Computed values

Q: What does SCAN+rVV10 give for AlCd2In3O8 [R-3m]?
A: The theoretical band gap E_g is 1.64 eV.

Task: estimate the r2SCAN result for AgAu4Pt(010) surface [Cmc21] (14.8 Å thick film).
Answer: theoretical band gap E_g 0.00 eV

Q: What does r2SCAN+D3(BJ) give for a (001)-oriented slab of Se (approximately 11 Å thick, with Te on the outermost Se sites) (remark: doubtful: the cells may differ in a second way, such as a distortion that only some of them made, so their differences needn't come from the stated change)?
A: The work function Φ is 5.22 eV.

Q: What does HSE06 give for NiPt3(11-20) surface [R-3m] (4.1 Å thick film)?
A: The work function Φ is 4.68 eV.

Q: What does r2SCAN+rVV10 give for Co4Si6Ti5Zr [Amm2] (remark: doubtful: it includes the strain energy of another functional's geometry)?
A: The ΔE_mix vs. Cmcm Zr3Co2Si3 and Cmcm Ti3Co2Si3 is 7.161 meV/atom.

Task: estimate the BEEF-vdW result for HNaSb2Sr3(010) surface [Immm] (12.2 Å thick film) (remark: doubtful: it includes the strain energy of another functional's geometry).
Answer: specific surface energy 0.68 J m-2

Q: What does r2SCAN give for AsScTe [P4/nmm]?
A: The cell length a is 3.910 Å, the c lattice constant is 8.772 Å, the calculated density is 6.128 g/cc, the average nearest-neighbour interatomic distance is 2.883 Å and the minimum nearest-neighbour distance is 2.765 Å.

Task: estimate the PBEsol result for GaP [R-3m].
Answer: theoretical minimum direct band gap 1.148 eV
When GaP (zincblende, F-43m) is measured, the smallest direct gap is 2.78 eV (300 K).

Task: estimate the r2SCAN result for the (110) surface of LaTa2Fe3 [P4/mmm] (6.4 Å film) (remark: doubtful: the reference from which the result counts may be unsound).
Answer: specific surface energy 1.49 J m-2

Task: estimate the r2SCAN+D3(BJ) result for Hg-site Ga (site 3 of 3) in CdHg3S5Zn [Cm] (1 in every 9 substituted) (remark: doubtful).
Answer: substitutional energy -0.83 eV

Task: estimate the LDA result for Hg2Se5Zn3 [Imm2] (remark: doubtful: it includes the strain energy of another functional's geometry).
Answer: heat of formation -0.45 eV/atom

Q: What does HSE06 give for Co substituting for P in Mg2PN3 [Cmc21] (1 in 6) (remark: doubtful)?
A: The theoretical max. energy gap near E_F is 2.289 eV.
When undoped Mg2PN3 (Cmc21) is measured, the optical gap is 5.0 eV (at an unstated temperature, by diffuse reflectance spectroscopy).

Q: What does HSEsol give for C substituting for N (site 1 of 2) in Zr4N3 [P-1] (1 in 12)?
A: The average DOS within approximately ±0.4 eV of the Fermi level is 0.289 states/eV per atom.

Task: estimate the r2SCAN result for S-site P in Ag2CdS2Se2Si [Fmm2] (1 in every 8 substituted).
Answer: theoretical max. energy gap near E_F 0.881 eV and theoretical E_gap (HOMO-LUMO) 0.000 eV

Task: estimate the r2SCAN result for Au3SSe3Ta [R3m].
Answer: heat of formation -0.38 eV/atom

Q: What does r2SCAN give for Ge3LaNi [I4mm]?
A: The volume is 18.8 A^3/atom.

Task: estimate the r2SCAN result for Hf-site Ta in Ba2HfO4 [I4/mmm] (1 in every 5 substituted).
Answer: cell length a 4.146 Å, c lattice constant 13.45 Å, mean dopant-site bond length (CN = 6) 2.030 Å and relative change in mean atomic volume -0.572 %

Q: What does TM give for Cs3H2F [I4/mmm] (remark: doubtful: it includes the strain energy of another functional's geometry)?
A: The heat of formation is -1.05 eV/atom.

Task: estimate the HSE06 result for Ag5MgSr(100) surface [I-4m2] (10.8 Å thick film).
Answer: average DOS within approximately ±0.2 eV of the Fermi level 0.352 states/eV per atom

Task: estimate the r2SCAN result for CNNb2(100) surface [Imm2] (6.0 Å thick film).
Answer: specific surface energy 2.85 J m-2

Task: estimate the HSE06 result for a neutral Hf vacancy (site 2 of 4) in Hf4NbC2N3 [Cm] (30-atom cell, from the pure elements) (remark: doubtful: it includes the strain energy of another functional's geometry).
Answer: formation energy E_f 3.92 eV

Task: estimate the optB88-vdW result for CdHgS2(110) surface [I-42d] (8.3 Å thick film).
Answer: E_vac − E_CBM 4.66 eV

Task: estimate the AM05 result for GeLa2Ni2Si [P-6m2].
Answer: average DOS within approximately ±0.4 eV of the Fermi level 0.931 states/eV per atom

Task: estimate the PET-OMat-S (machine-learned potential) result for FeMnSi [P-62m].
Answer: elastic modulus C44 104.8 GPa, isotropic Poisson ratio (VRH) 0.261, longitudinal sound speed in the polycrystalline material 5.880 km/s, shear sound speed (polycrystalline) 3.342 km/s and Θ_D (elastic) 482.5 K